[DFT (PBE)] cubic Ba₂BiTaO₆ (Fm3̄m, cubic), uniaxial strain ε = +1% along [001]: volume = 16.4 Å³/atom
[DFT (PBE)] YTaO4 (P21): volume = 12.2 Å³/atom; vs experiment: YTaO4 (P2/c): volume 12.22 Å³/atom (diffraction)
[DFT (PBEsol)] FeCoB₂ (Pmn2₁, orthorhombic), uniaxial strain ε = +1.5% along [010]: volume = 7.7 Å³/atom
[DFT (PBEsol)] CdAu₂Sn (F4̄3m, cubic) (remark: doubtful): volume = 20.0 Å³/atom
[PET-OMat-S (machine-learned potential)] Zn₂SSe (P3m1, trigonal), +3% (0001) biaxial strain: volume = 22.9 Å³/atom
[DFT (PBEsol)] PdCu5Sn2 (Pm), +0.5% uniaxial strain along [100]: volume = 14.2 Å³/atom
[SevenNet-0 (machine-learned potential)] Ta₂AsP (P6̄m2, hexagonal), uniaxial strain ε = +3% along [112̄0]: volume = 16.9 Å³/atom
[PBE+D3(BJ)] Hf₃ZrSe₃STe₄ (Cm, monoclinic), uniaxial strain ε = +0.8% along [010]: volume = 26.5 Å³/atom
[PET-OMat-S (machine-learned potential)] TiTaCo₂Al₈ (Imm2, orthorhombic), +3% (001) biaxial strain: volume = 15.2 Å³/atom
[DFT (PBEsol)] Pb₄SnS₂Te₃ (C2/m, monoclinic), -0.5% (001) biaxial strain: volume = 29.7 Å³/atom
[rigid-ion Morse (force field)] MgZn₂O₃ (Cm, monoclinic): volume = 11.8 Å³/atom
[PBE+D3(BJ)] B₂NP (Cm, monoclinic), uniaxial strain ε = -1.2% along [001]: volume = 9.5 Å³/atom
[Stillinger-Weber (force field)] CdHg2Se3 (P3m1): volume = 28.0 Å³/atom
[DFT (r2SCAN)] LiInO₂ (I4₁/amd, tetragonal), uniaxial strain ε = +2% along [001]: volume = 11.0 Å³/atom
[DFT (PBE)] AlGaN₂ (P3m1, trigonal): volume = 11.2 Å³/atom
[DFT (PBE)] fcc Pd: volume = 15.4 Å³/atom; vs experiment: volume 14.75 Å³/atom (diffraction)
[PET-OMAD-S+D3(BJ) (machine-learned potential)] InGa₃Se₂S₂ (P3m1, trigonal), under 2 GPa pressure: volume = 21.7 Å³/atom
[PET-OMat-S (machine-learned potential)] Sc₅Al₂N₇ (C2/m, monoclinic), -1.5% (001) biaxial strain: volume = 10.5 Å³/atom
[MACE-MPA-0 (machine-learned potential)] Co₂PtNiSi₄ (Pm, monoclinic), -2% (001) biaxial strain: volume = 12.5 Å³/atom
[DFT (PBE)] In₄Ga₂Sb₃As₃ (P4̄m2, tetragonal): volume = 30.9 Å³/atom
[PET-MAD-S 1.6 (machine-learned potential)] Cd₃HgZn₂S₆ (P3m1, trigonal): volume = 23.5 Å³/atom
[DFT (PBEsol)] NbO₂F (Amm2, orthorhombic): volume = 14.9 Å³/atom
[PET-OMAD-S (machine-learned potential)] 4H-SiC, -1.2% (0001) biaxial strain: volume = 10.1 Å³/atom; vs experiment: unstrained SiC (R3m): volume 10.36 Å³/atom (diffraction)
[AM05] NaAgHgTe₂ (P4̄m2, tetragonal): volume = 29.4 Å³/atom